Simulation summary

- hexagonal Mg₂Ni (space group P6₂22): PW91 calculated band gap 0.00 eV
- BaCdSn₂ (space group Amm2): PBEsol density of states within about 0.2 eV of the Fermi level 0.443 states/eV per atom, mean Fermi velocity 6.019 10⁵ m/s
- WS₃ (space group P6/mmm): PBE volume 27.8 Å³ per atom
- PbCdTe2 (space group C2/m): PBE volume 31.7 Å³ per atom
- CsLaBi2O7 (space group P4/mmm): r2SCAN energy of formation -1.72 eV per atom
- SnGe₂SiO₈ (space group C2), -1.5% biaxial strain in the (100) plane: HSE06@PBE calculated band gap 4.74 eV
- Pb₂TeS (space group R3̄m): LDA volume 28.4 Å³ per atom
- GaNbCGe (space group R3m): SevenNet-l3i5 (machine-learned potential) volume 17.3 Å³ per atom
- SnBi2Te4, sheet: PBEsol mean distance to the nearest neighbour 3.075 Å, height between the outermost atoms 11.16 Å, lattice constant a 4.364 Å, mean distance from the Sn site to its 6 nearest neighbours 3.124 Å
- CdZnTi₂O₆ (space group R3), -0.5% biaxial strain in the (0001) plane: MACE-MPA-0 (machine-learned potential) volume 11.4 Å³ per atom
- SnGeSi₂O₈ (space group Pm): HSE06@PBE calculated band gap 4.23 eV
- In6PAs5 (space group Cm), -3% biaxial strain in the (100) plane: PBEsol energy relative to the unstrained cell 12.46 meV/atom, mean in-plane stress, positive in tension -2.490 GPa
- ScYAl₂N₄ (space group Pm): PET-OMat-S (machine-learned potential) energy of formation -1.38 eV per atom
- ScTaAs₂Cl₂ (space group P2/m): PBE (remark: doubtful: it includes the strain energy of another functional's geometry) energy of formation -0.70 eV per atom
- Ta₂MoGa (space group Fm3̄m): PBEsol volume 16.3 Å³ per atom
- PtNiSn₂ (space group P3̄m1): PBE density of states within about 0.2 eV of the Fermi level 0.454 states/eV per atom, mean Fermi velocity 8.041 10⁵ m/s, shear modulus (Hill average) 46.12 GPa, Young's modulus (Hill average) 122.3 GPa, elastic constant C11 157.5 GPa, elastic constant C12 100.6 GPa
- Cu₃Co (space group Pmm2): PBE calculated band gap 0.00 eV
- La₃Cr₅PbO₁₄ (space group P321): PBE+U volume 13.9 Å³ per atom
- TiOF₂ (space group P4/mmm), at 1.5 GPa: PBE (remark: doubtful) mean electron mass 1.46 electron masses
- PbTiTa₂Se₈ (space group Cm), +0.8% biaxial strain in the (001) plane: PBEsol longest distance from Se to its first shell of neighbours 2.689 Å, strain normal to the (001) plane -0.677 %
- SrIBr (space group P4/nmm): PBE calculated band gap 3.12 eV [measured: SrIBr (Pnma): optical gap = 5.7 eV (78 K)]
- YAgSTe (space group Pmm2): PBEsol (remark: doubtful: the gap is so narrow that the bands may be inverted) mean electron mass 0.42 electron masses
- WS₂, atomically thin sheet, -2% biaxial strain in its plane: PBE calculated smallest direct gap 2.110 eV
- In₂AlAs₃ (space group P3m1): PBEsol shear modulus (Hill average) 29.90 GPa, Young's modulus (Hill average) 76.94 GPa, elastic constant C11 105.8 GPa, elastic constant C12 40.27 GPa, elastic constant C13 33.67 GPa